Simulation summary

r2SCAN, of the electrons alone, at long wavelengths predicts that LiCd2BrCl4 in P3m1, #156 has a birefringence of 0.135 and a refractive index of 1.784. r2SCAN, of the electrons alone, at long wavelengths predicts that LaO(IO3) in Pca2_1, #29 has a birefringence of 0.096 and a refractive index of 2.054. r2SCAN, of the electrons alone, at long wavelengths gives Na2Be3Al2F14 in P2_1, #4 a birefringence of 0.011 and a refractive index of 1.310. r2SCAN, of the electrons alone predicts that PbI2 in Pmmn, #59 has a birefringence of 0.374 and a refractive index of 2.430. When PbI2 (P-3m1) is measured, the refractive index is 2.7. r2SCAN, of the electrons alone gives Sr3SnI8 in R-3m a birefringence of 0.188 and a refractive index of 1.993. r2SCAN, of the electrons alone, at long wavelengths predicts that UB2O6 in C2/c, #15 has a birefringence of 0.192 and a refractive index of 1.792. r2SCAN, of the electrons alone, at long wavelengths predicts that PbYBiSe4 in P2/m, #10 has a birefringence of 0.105 and a refractive index of 3.738. r2SCAN, of the electrons alone, at long wavelengths gives NaLi2Zn3P3 in Imm2, #44 a birefringence of 0.011 and a refractive index of 2.982. HSE06, of the electrons alone, at long wavelengths predicts that Na2TiWO6 in R3, #146 has a birefringence of 0.099 and a refractive index of 2.141. r2SCAN, of the electrons alone, at long wavelengths predicts that BaHSBr in R3m has a birefringence of 0.044 and a refractive index of 1.756. r2SCAN, of the electrons alone, at long wavelengths gives SnGeTe2 in P2_1/m, #11 a birefringence of 0.661 and a refractive index of 4.390. r2SCAN, of the electrons alone, at long wavelengths predicts that Sb2SiO5 in C2/c has a birefringence of 0.122 and a refractive index of 2.051. r2SCAN, of the electrons alone, at long wavelengths gives Cs2AgYCl6 in Fm-3m a birefringence of 0.000 and a refractive index of 1.740. r2SCAN, of the electrons alone, at long wavelengths gives AlTaO4 in C2/m, #12 a birefringence of 0.087 and a refractive index of 1.910. r2SCAN, of the electrons alone, at long wavelengths gives MgSiF6 in Imma, #74 a birefringence of 0.021 and a refractive index of 1.286. r2SCAN, of the electrons alone, at long wavelengths gives CdAs2 in I4_122, #98 a birefringence of 0.323 and a refractive index of 3.530. Experimentally, it has a size of the birefringence of 0.3 (at 10000 nm, optically positive, infrared dispersion of the refractive indices). r2SCAN, of the electrons alone gives Tl2HfSe3 in P2_1/m, #11 a birefringence of 0.118 and a refractive index of 3.051. HSE06, of the electrons alone, at long wavelengths gives Ba(N3)2 in I4/mmm, #139 a birefringence of 0.463 and a refractive index of 1.612. r2SCAN, of the electrons alone, at long wavelengths predicts that NiSi3P4 in I-42m, #121 has a birefringence of 0.121 and a refractive index of 3.991. r2SCAN, of the electrons alone gives Zr(CN2)2 in Pbcn a birefringence of 0.792 and a refractive index of 2.155. r2SCAN, of the electrons alone, at long wavelengths predicts that PbS in Cmcm, #63 has a birefringence of 0.662 and a refractive index of 3.480. Experimentally, PbS (Fm-3m) has a refractive index of 3.91 (average index, visible light). r2SCAN, of the electrons alone gives InI in Cmcm, #63 a birefringence of 0.273 and a refractive index of 3.018. r2SCAN, of the electrons alone, at long wavelengths predicts that AlPO4 in P-43n, #218 has a birefringence of 0.000 and a refractive index of 1.361. Experiment gives AlPO4 (berlinite, P3121) a refractive index of 1.524 (at 589 nm). r2SCAN, of the electrons alone, at long wavelengths predicts that BiCl3 in Pnma, #62 has a birefringence of 0.157 and a refractive index of 2.163. r2SCAN, of the electrons alone, at long wavelengths gives Rb3Au3As2 in R-3m, #166 a birefringence of 0.475 and a refractive index of 2.705. r2SCAN, of the electrons alone predicts that NaIn2AlTe4 in I222, #23 has a birefringence of 0.205 and a refractive index of 3.195. HSE06, of the electrons alone, at long wavelengths gives delafossite LuAgO2 a birefringence of 0.056 and a refractive index of 2.076. HSE06, of the electrons alone, at long wavelengths gives TlPbF3 in R3c, #161 a birefringence of 0.061 and a refractive index of 1.756. r2SCAN, of the electrons alone, at long wavelengths predicts that NaLuTe2 in R-3m, #166 has a birefringence of 0.372 and a refractive index of 2.577. r2SCAN, of the electrons alone, at long wavelengths gives tetragonal CsPb2Br5 a birefringence of 0.274 and a refractive index of 2.107. r2SCAN, of the electrons alone predicts that RaPbBr4 in P4/mmm, #123 has a birefringence of 0.055 and a refractive index of 1.991. r2SCAN, of the electrons alone, at long wavelengths gives LiBiSe2 in I4_1/amd, #141 a birefringence of 1.926 and a refractive index of 4.669.